compound  space group  case  functional  remark  result  experiment
Al3N2P  P3m1  -  PET-OMat-S (machine-learned potential)  without LO-TO splitting  highest zone-center phonon 741 cm-1  -
Ge1 Mg2 O6 Sn1  R3  -  r2SCAN  -  hole mass (harmonic mean over directions) 1.928 m_e  -
FeAl  Pm-3m  +2% uniaxial strain along [001]  MACE-MPA-0 (machine-learned potential)  -  volume 11.7 Å³/atom  unstrained FeAl (Pm-3m): volume = 12.32 Å³/atom (diffraction)
Mg3 Se4 Zn1  R$\bar{3}$m  6 GPa  PBEsol  -  lattice constant a 3.731 Å; lattice constant c 36.54 Å; density 5.137 g/cm³; mean distance to the nearest neighbour 2.627 Å; mean distance from the Se site to its 6 nearest neighbours 2.638 Å  -
Mo1 N2 Zr1  P$\bar{3}$m1  -  PET-OMat-S (machine-learned potential)  -  formation energy -0.87 eV/atom  -
In4P2AsSb  Cm  -  PBEsol  -  lowest optical phonon at the zone centre (negative if imaginary) 35.79 cm⁻¹  -
Nb1 O4 Y1  I$\bar{4}$m2  uniaxial strain ∥ [110]: +2%, transverse dimensions constant  PBEsol  -  mean distance to the nearest neighbour 2.018 Å; shortest distance from Y to its first shell of neighbours 2.161 Å; longest distance from Y to its first shell of neighbours 2.161 Å  -
MnGa2SiO6  P-6m2  -  SevenNet-0 (machine-learned potential)  -  volume 11.3 Å³/atom  -
CsCl-type RhAl  -  -  r2SCAN  -  density 8.169 g/cm³; mean distance to the nearest neighbour 2.579 Å; lattice constant a 2.978 Å; mean distance from the Rh site to its 8 nearest neighbours 2.579 Å  density = 8.1 g/cm³ (X-ray), a = 2.981 Å (B2)
O8 Si3 Sn1  P$\bar{4}$m2  6 GPa  PBE  -  volume 18.9 Å³/atom  -
CrN  I4/mmm  +1.2% biaxial strain in the (001) plane  PBE  -  largest spin moment on one atom 2.415 μB; energy relative to the unstrained cell 4.773 meV/atom; mean in-plane stress, positive in tension 7.368 GPa  unstrained CrN (NaCl type): ordered moment = 2.4 μB (for Cr, low temperature, neutron diffraction)
As1 Nb4 P3  C2  uniaxial strain ε = -2% along [010]  PBE  -  energy relative to the unstrained cell 4.326 meV/atom; uniaxial stress, positive in tension -4.107 GPa  -